{"compound": "Al4In2TeSe3S2", "system": "sheet", "method": "PBEsol", "average nearest-neighbor distance ⟨d_NN⟩ [angstrom]": 2.428, "z_max − z_min of the atomic positions [angstrom]": 5.207, "a-axis length [angstrom]": 6.573, "lattice parameter b [angstrom]": 6.577, "mean In–neighbor distance (4 nearest neighbors) [angstrom]": 2.667, "mean Al–neighbor distance (4 nearest neighbors) [angstrom]": 2.478}
{"compound": "ordered PdNiGe0.5Si1.5", "space_group": "Pm, monoclinic", "system": "Ge_{i}^{0} defect, 32-atom cell, from the pure elements", "method": "PET-OMAD-S (machine-learned potential)", "energy of formation [eV]": 2.39}
{"compound": "CsAgO", "space_group": "I4/mmm, tetragonal", "method": "PBEsol", "atomic volume [A^3/atom]": 26.3, "measured": "volume 26.96 Å³/atom (diffraction)"}
{"compound": "B1 scandium(III) nitride", "system": "(001) surface plane, 13.6 Å film", "method": "r2SCAN", "remark": "doubtful: it includes the strain energy of another functional's geometry", "surface energy γ [J/m2]": 1.38}
{"compound": "PbSiGe2", "space_group": "R3m, rhombohedral", "method": "MACE-MPA-0 (machine-learned potential)", "E_f [eV/atom]": 0.21}
{"compound": "hexagonal tungsten mononitride", "space_group": "P-6m2, hexagonal", "system": "(11-20) surface plane, 4.3 Å film", "method": "MACE-MPA-0 (machine-learned potential)", "surface energy γ [J/m2]": 2.29}
{"compound": "Hg2SO4 (dimercury sulfate)", "space_group": "P2/c, monoclinic", "system": "V_{O}^{0} defect (site 1 of 2), 28-atom cell, from the pure elements", "method": "r²SCAN+D4", "remark": "doubtful: it includes the strain energy of another functional's geometry", "energy of formation [eV]": 2.59}
{"compound": "4H-germanium", "system": "(0001) surface plane, 13.1 Å film, hydrogen-capped", "method": "r²SCAN+D3(BJ)", "conduction band minimum below the vacuum level [eV]": 3.97}